DFT results

Formula, Symmetry, System, experiment, Method, Remark, Computed energy band gap [eV]
SbSe2, "P-1, no. 2", -, -, r²SCANh, -, 1.3
LaNiCuGa, "R3m, no. 160", "(11-20)-oriented surface, t_film = 8.4 Å", -, DFT-HSE06, -, 0.0
Sc4PtNi3, "R-3m, no. 166", "(11-20)-oriented surface, t_film = 11.2 Å", -, DFT-r2SCAN, -, 0.0
ZrAgAl, "Cmcm, no. 63", "(0 1 0)-oriented surface, t_film = 8.0 Å", -, DFT-r2SCAN, -, 0.0
Cs2PbCl2IBr, Fmm2, -, -, DFT-HSE06, -, 3.3
La4InTe3, "I4/mmm, no. 139", -, -, DFT-HSE06, -, 0.0
Hf5In, "P-62m, no. 189", "(10-10)-oriented surface, t_film = 18.8 Å", -, HSE12, -, 0.0
orthorhombic CuGeO3, "Pmma, no. 51", "2D sheet, 1 monolayer", "bulk CuGeO3 (Pmma): optical gap 3.5 eV (roughly, at an unstated temperature, from the absorption edge)", DFT (LDA), not the ground state, 0.0